DFT results

Calculations on tetragonal InCuSe₂ (P4₁2₁2) with a Pourbaix diagram (r2SCAN, with tabulated energies of ions and oxides) yield a max. dissolved or volatilized atom fraction (O and H not counted, pH 7, E = −0.7 to 0.7 V) of 50 %, a volume ratio of oxygen-containing solid products to the parent phase at its least stable potential between −0.7 and 0.7 V at pH 7 of 0.8 and a max. ΔG_pbx (pH 7, −0.7 to 0.7 V) of 0.53 eV atom⁻¹. Calculations on Ce2CoGe6 (Amm2) with r2SCAN yield an average volume per atom of 20.1 Å3/atom. Calculations on Gd(OH)3·H2O (Pmn21) with r2SCAN+rVV10 yield a mass density of 4.72 g/cm^3, a decomposition energy (negative if stable) of 12 meV per atom and a cohesive energy Ec of 4.52 eV atom⁻¹. With r2SCANh, we obtain for trirutile V₂LiF₆ a computed band gap of 0.00 eV.